Calculated properties

[GGA-PBEsol] tetragonal Ag1 Al4 Ni1 (space group P4/mmm, #123): bulk modulus = 103 GPa
[HSE06 hybrid DFT] cubic Au1 Sb1 Sn1 (space group F-43m, #216) (remark: without LO-TO splitting): ω_max(Γ) = 91 cm^-1
[MACE-MPA-0+D3(BJ) (machine-learned potential)] monoclinic Ba1 Ca1 S3 Sr1 (space group C2/m, #12): cell volume per atom = 27.3 Å^3/atom
[HSE12s+SOC] TiW2C2 (space group Immm): calculated electronic band gap = 0.00 eV
[HISS] tetragonal ordered Al0.5Ga0.5Pt (space group I4/mmm, #139): calculated electronic band gap = 0.00 eV
[rev-vdW-DF2] rhombohedral Cd1 Pb4 Se2 Te3 (space group R3m, #160): electron effective mass = 0.17 m_e
[MS1] In2GaBAs4 (space group Pmm2) (remark: doubtful: the cell isn't fully relaxed): cell volume per atom = 23.0 Å^3/atom
[HSE06 hybrid DFT] hexagonal Te1 Zn1 (space group P6_422, #181), biaxial ε∥ = +1.2%, (11-20) plane: lowest optical-branch frequency at the BZ center (negative for an imaginary mode) = 51.08 cm^-1
[PBEsol+D3] orthorhombic Ag2 S3 Si1 (space group Cmc2_1, #36): electron effective mass = 0.20 m_e
[HSE06 hybrid DFT] tetragonal As1 Li1 Sr1 (space group P4/nmm, #129): cell volume per atom = 23.3 Å^3/atom [observed: As1 Li1 Sr1 (Pnma): volume 23.13 Å³/atom (295 K, diffraction)]
[rVV10] monoclinic Nb1 S4 W1 (space group C2/m, #12): cell volume per atom = 19.1 Å^3/atom
[GGA-PBEsol] tetragonal As2 C1 Sc2 Y2 (space group I4/mmm, #139), fixed Y2Sc2CSb2 cell: D(E) averaged from about 0.2 eV below to about 0.2 eV above EF = 0.960 states/eV per atom
[MACE-MPA-0 (machine-learned potential)] orthorhombic Ba1 Cu3 O4 (space group Cmmm, #65): cell volume per atom = 15.6 Å^3/atom [observed: volume 14.80 Å³/atom (diffraction)]
[r2SCAN meta-GGA] tetragonal Al3 N1 P2 (space group P-4m2, #115) (remark: doubtful): directionally averaged hole effective mass (harmonic mean) = 0.560 m_e
[GGA-PBEsol] tetragonal Cl2 F2 K1 Ni1 (space group P4/mmm, #123): cell volume per atom = 18.1 Å^3/atom
[r2SCAN meta-GGA] SrTiO3 (space group R-3): lattice parameter along the a axis = 5.378 Å, c lattice constant = 15.84 Å, mass per unit volume = 4.608 g/cm^3, average distance from each atom to its closest neighbor = 1.999 Å, shortest Ti–neighbor distance in the first coordination shell = 1.893 Å, distance from titanium to the furthest atom in its first coordination sphere = 2.088 Å [observed: SrTiO3 (tausonite, cubic perovskite, Pm-3m): density 5.12 g/cm³]
[r2SCAN meta-GGA] monoclinic Nb1 Ta2 W3 (space group P2/m, #10): D(E) averaged from about 0.2 eV below to about 0.2 eV above EF = 0.760 states/eV per atom, intraband plasma frequency ωp (isotropic average) = 7.418 eV, ρ × λ (directional average) = 6.743 10⁻¹⁶ Ω m²
[PET-MAD-S 1.6 (machine-learned potential)] HgNi (space group Pm-3m), -2.25% biaxial strain in the (001) plane: lowest optical-branch frequency at the BZ center (negative for an imaginary mode) = 170.4 cm^-1
[HISS+SOC] tetragonal Ba1 O4 Se1 (space group I4_1/amd, #141), fixed SrSeO4 cell: calculated Eg^dir = 7.638 eV
[HSE06 hybrid DFT] cubic N1 Y3 Zn1 (space group Pm-3m, #221): bulk modulus = 86 GPa
[HISS] tetragonal Al1 Pt1 (space group P4/nmm, #129): D(E) averaged from about 0.2 eV below to about 0.2 eV above EF = 0.214 states/eV per atom, mean Fermi speed = 12.69 10⁵ m/s
[BEEF-vdW] Ti3Ru3IrRh2Al3 (space group Imm2): ΔE_mix vs. F-43m TiRuRhAl and F-43m TiRuIrAl = 0.529 meV per atom
[HSE06 hybrid DFT] trigonal ordered Sn0.5Ge0.5 (space group P-3m1, #164), biaxial ε∥ = +1.6%, (0001) plane: calculated electronic band gap = 0.00 eV
[r2SCAN meta-GGA] monoclinic C1 Ca2 Ge2 Os2 (space group C2/m, #12): D(E) averaged from about 0.2 eV below to about 0.2 eV above EF = 0.323 states/eV per atom